Simulation summary

BaSr(O2)2 (Cmmm) by HSE -> calculated bandgap energy 4.25 eV
wurtzite ZnSe (P63mc), Li on Zn's site by derived from HSE06 and from a hydrogen-like model (on r2SCAN's band mass) -> depth of the dopant acceptor level from the nearest band edge 0.11 eV
Sc3TaN4 (P63/mmc) by r2SCAN+rVV10 -> bulk modulus K 257 GPa
Ni5O8 (C2/m) by r2SCAN+U -> ρ 5.69 g/cm³
Th31Zr (Pm-3m) by r²SCAN -> ρ 11.84 g/cm³, signed distance to the hull of all other phases (positive above) 14 meV atom⁻¹, crystal binding energy relative to isolated atoms 5.90 eV per atom, DOS(EF) 1.19 per eV per atom
KBO2 (R-3c) by r²SCAN -> heat of formation -2.47 eV per atom; vs measured: formation enthalpy = -982 kJ/mol (trigonal)
sulvanite-type Cu3TaSe4 (P-43m) by HSE06 with spin-orbit coupling where it matters, at 300 K -> HSE06 hole DOS mass 1.18 mₑ
Sr3Sc4O9 (10-17) surface (R3) by r²SCAN -> γ_surf 1.21 J/m²
Ti4TaV (21-1) surface (C2/m) by r²SCAN -> electron work function 3.37 eV
Ca3MgO4 (Cmmm), Cu_i center by r2SCAN, against HSE06's band edges -> donor level below the CBM 0.38 eV, min(ET − EV, EC − ET) for the deepest defect level 1.17 eV, defect acceptor level above the valence band edge 5.23 eV
Co5Pt2 (C2/m) by r²SCAN -> heat of formation -0.07 eV per atom
NaLuS2 (R-3m) by r²SCAN -> mean atomic volume 21.6 Å³/atom; vs measured: volume = 21.69 Å³/atom (300 K, diffraction)
Li2HgGeSe4 (I-42m) by r2SCAN+rVV10 -> rigidity modulus 15 GPa, Young modulus 40 GPa
DyCuOSe (P4/nmm), (001) surface by r²SCAN -> γ_surf 0.74 J/m²
NiAs-type MgTe (11-24) surface (P63/mmc) by r2SCAN+rVV10 -> γ_surf 0.54 J/m²
Cu2ZnSiSe3S (Cm) by r²SCAN -> shallow-donor binding energy in the hydrogenic effective-mass approximation 21.2 meV, effective Bohr radius of a hydrogenic donor 33.1 Å, static relative permittivity εr screening a point charge 10.3